First-principles data

1. Bi$_{2}$BrI$_{5}$ in Cm: PBE+D3(BJ) bulk modulus 11 GPa
2. InGa2Al3As6 in P1: PET-OMAD-S (machine-learned potential) atomic volume 23.7 Å^3/atom
3. RuCo$_{5}$Al$_{6}$ in P4/mmm: WC D(E) averaged from about 0.4 eV below to about 0.4 eV above E$_{F}$ 0.423 states/eV per atom
4. Ge$_{3}$C$_{2}$S$_{2}$ in P3, neutral V$_{S}$ (3-fold site), supercell size: 28 atoms: DFT-PBEsol (remark: doubtful: the cells may differ in a second way, such as a distortion that only some of them made, so their differences needn't come from the stated change) largest atomic shift in the host crystal 0.897 Å
5. WMo$_{3}$S$_{8}$ in P$\bar{6}$m2: PBE+D3(BJ) formation energy from the elements -0.99 eV atom⁻¹
6. Na2Ti2Sb2O in I4/mmm: vdW-DF-C09 D(E) averaged from about 0.4 eV below to about 0.4 eV above E$_{F}$ 0.482 states/eV per atom
7. rammelsbergite (NiAs$_{2}$) in Pnnm: MACE-MPA-0 (machine-learned potential) atomic volume 16.6 Å^3/atom; vs experiment: volume = 16.29 Å³/atom (diffraction)
8. Mn2CoAl in F-43m: DFT-r2SCAN maximum spin magnetic moment on a single atom 3.620 μ_B
9. MoO$_{3}$-II, Ta$_{Mo}$, substitution level 1/8: rev-vdW-DF2 substitution energy E$_{sub}$ -0.64 eV
10. wurtzite BP in P63mc: DFT-PBEsol atomic volume 11.6 Å^3/atom; vs experiment: BP (F-43m): volume = 11.68 Å³/atom (diffraction)
11. Ge3Si3N8 in P-6, Sb substituting for Si, 1 in 6: DFT-r2SCAN computed largest eigenvalue gap in the neighborhood of the Fermi level 1.860 eV, computed electronic gap between occupied and empty levels 0.000 eV
12. BiSbAsPO$_{10}$ in P1: MACE-MPA-0 (machine-learned potential) formation energy from the elements -1.52 eV atom⁻¹